DFT results

## In3Al4As4Bi3 [R3m]
DFT-r2SCAN results
lattice parameter a: 4.341 Å
lattice constant c: 74.85 Å
crystallographic density Dx: 5.623 g/cc
average nearest-neighbor distance ⟨dNN⟩: 2.596 Å
shortest In nearest-neighbour distance: 2.649 Å
maximum distance from In to its first-shell neighbors: 2.921 Å

## Pt2ZnIn2 [P-3m1], at 8 GPa
DFT-PBEsol results
bulk modulus B0: 178 GPa

## Sc5Co4In [P4/mmm]
DFT (LDA) results
remark: doubtful
bulk modulus B0: 119 GPa

## NbZrSTe3 [P3m1]
r2SCAN+rVV10 results
formation energy: -0.9 eV per atom

## NiPbH6 [R-3m], -2.4% biaxial strain in the (10-10) plane
DFT-PBEsol results
cell volume per atom: 8 Å3/atom

## Ga2HfO5 [Cmcm]
SevenNet-l3i5 (machine-learned potential) results
formation energy: -2.4 eV per atom

## Fe3Pd4 [C2/m]
PBEsol+SOC results
magnetization M: 1.4 μB per atom

## B2 CoAl [Pm-3m]
EAM (force field) results
longitudinal sound velocity vl (polycrystalline): 5.613 km/s
transverse sound velocity vt of the polycrystalline aggregate: 2.358 km/s
elastic Debye temperature θD: 337.0 K
experiment: Debye temperature = 630 K (calorimetric, adiabatic low-temperature calorimetry)